{"compound": "Os₅Cu₃", "space_group": "P6̄m2, #187", "method": "r2SCAN", "bulk modulus B [GPa]": 282}
{"compound": "YU4N5", "space_group": "P4/nmm", "system": "no spin", "method": "r2SCAN", "bulk modulus B [GPa]": 223}
{"compound": "RbSrBi", "space_group": "P-62m", "method": "r2SCAN+rVV10", "bulk modulus B [GPa]": 20}
{"compound": "Co2BeGe2", "space_group": "P-4c2", "method": "r2SCAN", "bulk modulus B [GPa]": 157}
{"compound": "Li2NiSnO4", "space_group": "P2/m", "method": "r2SCAN+U", "bulk modulus B [GPa]": 118}
{"compound": "fluorite-type PtSn₂", "space_group": "Fm3̄m, #225", "method": "PBE", "bulk modulus B [GPa]": 91}
{"compound": "RaLa₂U₂O₁₀", "space_group": "R3̄m, #166", "method": "r2SCAN", "bulk modulus B [GPa]": 149}
{"compound": "EuRe₄B₄", "space_group": "P4₂2₁2, #94", "method": "PBE", "bulk modulus B [GPa]": 246}
{"compound": "NaCrSi2O6", "space_group": "C2/c", "method": "r2SCAN+rVV10", "bulk modulus B [GPa]": 135, "experiment": "bulk modulus = 127.5 GPa (single crystal, single-crystal X-ray P-V data to 9.28 GPa)"}
{"compound": "FeVSbO₆", "space_group": "P4₂nm, #102", "method": "r2SCAN+U", "bulk modulus B [GPa]": 226}
{"compound": "LiAl₂B₆", "space_group": "P6/mmm, #191", "method": "PBE", "bulk modulus B [GPa]": 174}
{"compound": "Ni₃US₄", "space_group": "Pm3̄n, #223", "method": "r2SCAN", "bulk modulus B [GPa]": 108}
{"compound": "HfCuGa", "space_group": "P6̄m2, #187", "method": "PBE", "bulk modulus B [GPa]": 127}
{"compound": "wurtzite-kesterite CZSiS", "method": "r2SCAN", "bulk modulus B [GPa]": 86}
{"compound": "samarium nickel oxide", "space_group": "Pnma, #62", "method": "PBE", "bulk modulus B [GPa]": 169, "experiment": "bulk modulus = 167 GPa (powder, synchrotron XRD in a diamond anvil cell)"}
{"compound": "NaF₂(BF₄)", "space_group": "P1̄, #2", "method": "r2SCAN", "bulk modulus B [GPa]": 23}
{"compound": "Hg2WO4", "space_group": "C2/c", "method": "r2SCAN+rVV10", "bulk modulus B [GPa]": 71}
{"compound": "ZrCoGeH", "space_group": "P4/nmm, #129", "method": "r2SCAN", "bulk modulus B [GPa]": 164}
{"compound": "NbAsTe", "space_group": "Immm", "method": "r2SCAN+rVV10", "bulk modulus B [GPa]": 101}
{"compound": "KAgO₂", "space_group": "C2/m, #12", "method": "r2SCAN", "bulk modulus B [GPa]": 50}
{"compound": "ScRh₂Sn", "space_group": "Fm3̄m, #225", "method": "r2SCAN", "bulk modulus B [GPa]": 170}
{"compound": "strontium disilicide", "space_group": "P3̄m1, #164", "system": "non-spin-polarized", "method": "r2SCAN", "bulk modulus B [GPa]": 60, "experiment": "SrSi2 (SrSi2 type, P4332): bulk modulus = 50.3 GPa"}
{"compound": "YbNiSi", "space_group": "Pnma, #62", "method": "r2SCAN", "bulk modulus B [GPa]": 106}
{"compound": "YZnAsTe", "space_group": "P3m1", "method": "r2SCAN+rVV10", "bulk modulus B [GPa]": 63}
{"compound": "EuIr₄B₄", "space_group": "P4₂/n, #86", "method": "r2SCAN", "bulk modulus B [GPa]": 237}
{"compound": "K₂CoO₃", "space_group": "Cmcm, #63", "method": "r2SCAN+U", "bulk modulus B [GPa]": 61}
{"compound": "RbSmO2", "space_group": "R-3m", "method": "PBE", "bulk modulus B [GPa]": 73}
{"compound": "Li₂SrGeTe₄", "space_group": "I4̄2m, #121", "method": "r2SCAN+rVV10", "bulk modulus B [GPa]": 30}
{"compound": "BiIn₂Te₂", "space_group": "R3̄m, #166", "method": "r2SCAN+rVV10", "bulk modulus B [GPa]": 23}
{"compound": "Na5Cu3Au2O10", "space_group": "P-1", "method": "r2SCAN+rVV10", "bulk modulus B [GPa]": 78}
{"compound": "PbCu₂O₂", "space_group": "C2/c, #15", "method": "r2SCAN+rVV10", "bulk modulus B [GPa]": 64}
{"compound": "W2CoB2", "space_group": "P4/mbm", "method": "r2SCAN", "bulk modulus B [GPa]": 352}